When sinoite (Si2ON2) is calculated with r²SCAN, the volume is 12 Å³ per atom. In the lab, Si2ON2 (Cmc21) shows a volume of 11.82 Å³/atom (diffraction).
When CaSc2O (space group P63/mmc) (no spin) is calculated with r²SCAN, the shear modulus is 17.8 GPa and the Young's modulus is 48.7 GPa.